First-principles data

r2SCAN meta-GGA run on ScAl3C3 in P63/mmc, #194, neutral aluminum vacancy (3-fold site), 42-atom cell, chemical potentials of the pure elements (remark: doubtful: it includes the strain energy of another functional's geometry) finished: defect formation energy = 5.9 eV
HSE06 hybrid DFT run on BiSbSe3 in R3m, sheet, 3 layers (remark: doubtful) finished: CBM depth below vacuum = 4.9 eV
PBE0@PBE run on Ge2Si in P3m1, #156, neutral antisite silicon on the germanium sublattice (site 3 of 8), cell size N_atoms = 36 finished: calculated widest band gap in the vicinity of the Fermi level = 1.648 eV, calculated HOMO-LUMO gap = 1.648 eV
r2SCAN+rVV10 run on NbMo2S6 in Cm, #8 finished: calculated energy gap = 0.0 eV
DFT-LDA run on SnSSe in P21/m, #11, nanosheet, thickness 1 layer finished: calculated energy gap = 0.8 eV [observed: SnSSe (alloy, P-3m1): band gap = 1.59 eV (nanostructure, diffuse reflectance)]
DFT (PBE) run on willemite-II trisilicon tetranitride, carbon at the nitrogen position, substituted fraction x = 1/16 (remark: doubtful) finished: largest local spin magnetic moment μ_spin = 0.222 Bohr magnetons
rVV10 run on 3R-molybdenum(IV) selenide in R3m, #160, neutral selenium vacancy (site 1 of 2), cell size N_atoms = 36 finished: mean radial displacement of the defect's first coordination shell (positive outward) = -0.031 Å, maximum host-atom displacement = 0.105 Å
DFT (PBEsol) run on In2BAs3 in Imm2, (100) surface, 3.9 Å film finished: E_surf = 0.4 J/m2
DFT-LDA run on Zn6SSe5 in P3m1, #156, neutral zinc interstitial, cell size N_atoms = 48 (remark: doubtful) finished: total spin moment ms of the cell = 0.039 Bohr magnetons
HSE06@PBE run on ordered In0.4Ga0.6As in C2, #5 finished: calculated smallest direct gap = 0.726 eV [observed: In0.4Ga0.6As (alloy, F-43m): band gap = 0.9 eV (polycrystal, direct, n-type, extrapolated to 0 K, optical absorption)]
HSE06 hybrid DFT run on Ca12Bi2PSb3O3 in Fmm2, #42 (remark: doubtful: it includes the strain energy of another functional's geometry) finished: energy of mixing ΔE_mix (reference states: Ca4BiSbO and Ca4PSbO, both in space group I4mm) = 7.135 meV/atom
SevenNet-0 (machine-learned potential) run on CoCuAl2 in Pmc21, (010) surface, 15.3 Å film finished: E_surf = 1.6 J/m2
DFT (PBE) run on K2NaCl3 in I4/mmm, (110) surface, 12.4 Å film finished: E_surf = 0.1 J/m2
DFT (PBE) run on inverse Heusler Mn2CoSi, neutral manganese vacancy (next to 4 Mn and 4 Si), cell size N_atoms = 32 (remark: doubtful) finished: mean radial displacement of the defect's first coordination shell (positive outward) = -0.092 Å, maximum host-atom displacement = 0.095 Å
r2SCAN meta-GGA run on La3Si3Sb in P-6m2 finished: electronic density of states near the Fermi level (within about 0.4 eV) = 0.409 states/eV per atom
DFT-LDA run on Ag7Cu6Al in Pm, #6, neutral copper vacancy (site 6 of 6), 28-atom cell, chemical potentials of the pure elements (remark: doubtful: it includes the strain energy of another functional's geometry) finished: defect formation energy = 0.8 eV